Compound  Space group  System  Functional  Remark  Result  lab value
monoclinic GeSi₂O₆  C2, #5  +0.5% biaxial strain in the (001) plane  r2SCAN meta-GGA  doubtful  hole effective mass mh* harmonically averaged over directions 3.272 m_0  -
LT-TiPtGe  -  +2.4% uniaxial strain along [001]  DFT (PBEsol)  -  energy relative to the unstrained structure 3.279 meV per atom; applied uniaxial stress (σ > 0 for tension) 2.675 GPa  -
AlB2-type chromium diboride  -  -  RPBE  -  DOS within ~0.2 eV of EF 0.882 states/eV per atom; average electron speed at the Fermi level 2.568 10⁵ m/s; spin polarisation of the electronic states near the Fermi level 58.11 %; largest single-site spin moment (m_max) 0.833 μ_B  ordered moment = 0.5 μB (hexagonal C32 (AlB2-type), single crystal, for Cr, neutron scattering)
tetragonal scandium niobate  P4̄m2, #115  at 5 GPa  DFT (PBE)  -  cell parameter a 3.493 Å; lattice constant c 5.183 Å; mass density 5.302 g/cc; average nearest-neighbor distance 2.010 Å; shortest Sc–neighbor distance in the first coordination shell 2.047 Å; longest center-to-vertex distance in the Sc coordination polyhedron 2.047 Å  -
orthorhombic YRe₂SiC  Cmcm, #63  +2.4% shear strain between [010] and [001]  DFT (PBEsol)  -  computed band gap 0.00 eV  -
rhombohedral Zn₂SeTe  R3m, #160  -2% uniaxial strain along [0001]  Stillinger-Weber (force field)  without LO-TO splitting  ω_max(Γ) 316 1/cm  -
tetragonal Ir₂GeSi  P4/mmm, #123  -  DFT (PBEsol)  -  heat of formation -0.28 eV per atom  -
matlockite-type bismuth oxyiodide  -  +1.6% biaxial strain in the (001) plane  RPBE  -  computed smallest valence-to-conduction band gap at the same k-point 1.767 eV  unstrained BiOI (P4/nmm): smallest direct gap = 1.94 eV (298 K, optical absorption)
K3SI  R3  -  r²SCAN+D4  -  volume 42.6 A^3/atom  -
scheelite-type potassium pertechnetate  -  -  HSE06 hybrid DFT  -  computed band gap 4.74 eV  -
Ge2SSe  R-3m  -  DFT-LDA  -  lowest zone-center optical phonon frequency (negative if imaginary) -69.53 1/cm  -
CuGaSiO4  Cc  -0.5% biaxial strain in the (001) plane  r²SCAN+D4  -  energy relative to the unstrained structure 0.332 meV per atom; mean in-plane stress σ∥ (positive = tensile) -0.977 GPa  -